Simulation summary

Experimentally, NaO (P-62m) has a volume of 12.48 Å³/atom (diffraction). At the MACE-MPA-0 (machine-learned potential) level, hexagonal NaO (space group P6$_3$/mmc) shows a volume per atom of 17.9 Å3/atom.